Q: What does DFT-PBEsol give for the (100) surface of As2B2GaSb (Imm2) (7.1 Å thick film)?
A: The theoretical electronic band gap is 0.21 eV.

Q: What does DFT-HSE06 give for GeNb2SiW (Pmc21)?
A: The theoretical electronic band gap is 0.00 eV.

In experiments on bulk TaSe2 (P63/mmc), the band gap is 0 eV (a metal, no gap).
Task: estimate the rVV10 result for an ultrathin sheet of TaSe2 (tantalum(IV) selenide) (Cmce) (2 monolayers).
Answer: theoretical electronic band gap 0.00 eV

Task: estimate the optB88-vdW result for the (010) surface of BaO3 (Aea2) (7.1 Å thick film).
Answer: theoretical electronic band gap 2.32 eV

Task: estimate the DFT-HSE06 result for C5NbZr5 (C2/m).
Answer: theoretical electronic band gap 0.00 eV

Task: estimate the DFT-r2SCAN result for the (111) surface of In2Rh (Fm-3m) (3.6 Å thick film).
Answer: theoretical electronic band gap 0.00 eV

Task: estimate the HSEsol result for FeRh5Ga4 (P4/mmm).
Answer: theoretical electronic band gap 0.00 eV

Task: estimate the DFT-HSE06 result for a (100) film of AuGeTe4 (about 10 Å thick (on the ordered crystal's own axes), with S for the outermost Te).
Answer: theoretical electronic band gap 0.00 eV

Task: estimate the DFT-HSE06 result for the (001) surface of Fe2Ir (Cmcm) (8.0 Å thick film) (remark: not the ground state).
Answer: theoretical electronic band gap 0.00 eV

Q: What does DFT-HSE06 give for the (100) surface of Sr2Pd4P3 (I-4m2) (8.4 Å film)?
A: The theoretical electronic band gap is 0.00 eV.

Task: estimate the PBEsol+DMFT result for the (110) surface of CoNi2Pd (P4/mmm) (5.4 Å thick film).
Answer: theoretical electronic band gap 0.00 eV

Q: What does WC give for a slab cut parallel to the (001) plane of Co4Fe3 (~10 Å slab cut parallel to {100} of the cubic parent structure, with Ni occupying the outermost Co sites)?
A: The theoretical electronic band gap is 0.00 eV.

Task: estimate the DFT-HSE06 result for the (101) surface of SrNi4Sn2 (I4/mcm) (8.2 Å film).
Answer: theoretical electronic band gap 0.00 eV

Q: What does DFT-HSE06 give for the (100) surface of Cl4Cs2F2Ge (I4/mmm) (7.0 Å thick film)?
A: The theoretical electronic band gap is 5.00 eV.

Task: estimate the HLE17 result for PtV2Te6 (C2/m).
Answer: theoretical electronic band gap 0.00 eV

Measurements on bulk V2O5 (orthorhombic layered (Pmmn)) find an optical gap of 2.3 eV (single crystal, 300 K, transmission EELS).
Task: estimate the HISS result for the (100) surface of α-V2O5 (Pmmn) (5.3 Å film).
Answer: theoretical electronic band gap 4.70 eV

Q: What does DFT-r2SCAN give for BaCu2InS2Se2 (Fmm2)?
A: The theoretical electronic band gap is 0.00 eV.

Q: What does HSE12s give for Cu5Pd7 (C2/m)?
A: The theoretical electronic band gap is 0.00 eV.

Q: What does DFT-PBEsol give for the (110) surface of NbPtSi (Pnma) (4.9 Å thick film)?
A: The theoretical electronic band gap is 0.00 eV.

Q: What does HISS give for CoGeHf (Pnma)?
A: The theoretical electronic band gap is 0.00 eV.

Task: estimate the PBEsol+DMFT result for Sr2IrRh3 (R-3m).
Answer: theoretical electronic band gap 0.00 eV

Q: What does DFT-HSE06 give for the (101) surface of FePt5Zn4 (P4/mmm) (11.1 Å thick film)?
A: The theoretical electronic band gap is 0.00 eV.

Task: estimate the DFT-HSE06 result for the (101) surface of IrPtSn4 (P4/mmm) (3.7 Å film).
Answer: theoretical electronic band gap 0.00 eV

Task: estimate the DFT-HSE06 result for ordered KAuSe0.25S1.75 (Imm2).
Answer: theoretical electronic band gap 2.08 eV